Simulation summary

When Ge4SiC (P3m1) is calculated with DFT-LDA, the DOS near E$_{F}$ (about ±0.4 eV) is 0.123 states/eV per atom.

When trigonal SnPt$_{3}$S$_{2}$Se$_{6}$ (P3m1, No. 156) is calculated with GFN1-xTB (tight binding), the DOS near E$_{F}$ (about ±0.4 eV) is 0.433 states/eV per atom.

We ran r2SCAN+rVV10 on N-site C (C$_{\mathrm{N}}$) (next to 3 Al and 1 In) in trigonal InAl$_{2}$N$_{2}$P (P3m1, No. 156) (dopant: C, 25%) and found that its DOS near E$_{F}$ (about ±0.4 eV) is 0.183 states/eV per atom.

We ran DFT (PBE) on a neutral Ge vacancy in Si2CGe (R3m) (28-atom cell) and found that its DOS near E$_{F}$ (about ±0.4 eV) is 0.149 states/eV per atom.

We ran DFT (PBE) on C-site N (N$_{\mathrm{C}}$) (site 1 of 3) in rhombohedral tetratantalum hafnium pentacarbide (R$\bar{3}$m, No. 166) (1-in-20 replacement) and found that its DOS near E$_{F}$ (about ±0.4 eV) is 0.279 states/eV per atom.

Experiment gives CoS2 (Pa-3) an ordered moment of 0.9 μB (pyrite, for Co, 2 K). We ran DFT (PBE) on cubic cobalt disulfide (Pa$\bar{3}$, No. 205) and found that its DOS near E$_{F}$ (about ±0.4 eV) is 0.532 states/eV per atom, its DOS spin polarization near E$_{F}$ is 35.27 % and its largest local magnetic moment (spin contribution) is 0.759 μ_B.

When As-site Si (Si$_{\mathrm{As}}$) (site 1 of 2) in orthorhombic Al$_{4}$NAs$_{2}$Sb (Pmm2, No. 25) (1-in-8 replacement) is calculated with r2SCAN meta-GGA, the DOS near E$_{F}$ (about ±0.4 eV) is 0.105 states/eV per atom.

When N-site O (O$_{\mathrm{N}}$) (next to 3 Cr and 3 W) in trigonal W$_{2}$MoCrN$_{4}$ (P$\bar{3}$m1, No. 164) (dopant: O, 25%) is calculated with WC (remark: doubtful), the DOS near E$_{F}$ (about ±0.4 eV) is 0.574 states/eV per atom.